formula & symmetry & observed & theory & remark & result \\
\hline
I-Cu2WS4 & I-42m & band gap 2.1 eV (powder, diffuse reflectance) & HSE06 & - & computed bandgap energy 2.3 eV \\
TiSCl & P1, no. 1 & - & r2SCAN+U+rVV10 & - & magnetic moment 0.0 μB/atom \\
Na$_{3}$Ni$_{5}$O$_{10}$Br$_{2}$ & P1, no. 1 & - & r2SCAN+U & the magnetic order is undecided & magnetic moment 0.0 μB/atom \\
CoBe3 & Fm-3m & - & r2SCAN & - & bulk modulus B 155 GPa \\
Eu$_{2}$GaO$_{4}$ & I4/mmm, no. 139 & - & r2SCAN+rVV10 & - & bulk modulus B 170 GPa \\
thallium indium disulfide & Cm, no. 8 & - & HSE06 with spin-orbit coupling & - & E$_{g}$,dir − E$_{g}$ (HSE06+SOC) 0.24 eV; E$_{g}$(HSE06) − E$_{g}$(HSE06+SOC) 0.09 eV \\
Lu$_{2}$MnCrO$_{7}$ & P4$_{1}$, no. 76 & - & r2SCAN+U & the magnetic order is undecided & largest atomic magnetic moment 2.72 Bohr magnetons; μ$_{0M}$ 0.49 T \\
rock-salt MnO & Fm-3m & formation enthalpy -385.2 kJ/mol (powder, tabulated thermochemical value) & r2SCAN & - & heat of formation -1.9 eV atom⁻¹ \\
K$_{2}$CS$_{3}$·2H$_{2}$O & P1, no. 1 & - & r2SCAN & - & heat of formation -0.9 eV atom⁻¹ \\
LaPt$_{2}$Be & P6$_{2}$22, no. 180 & - & r2SCAN & - & cell volume per atom 19 A^3/atom \\
K$_{2}$Ni$_{2}$F$_{9}$ & P3m1, no. 156 & - & r2SCAN+U & - & largest atomic magnetic moment 2.08 Bohr magnetons; μ$_{0M}$ 0.19 T \\
dizirconium silicide & I4/mcm, no. 140 & - & the RPA on formation and cohesion (on PBEsol's orbitals) & - & atomisation energy per atom within the random phase approximation (RPA) 6.25 eV atom⁻¹ \\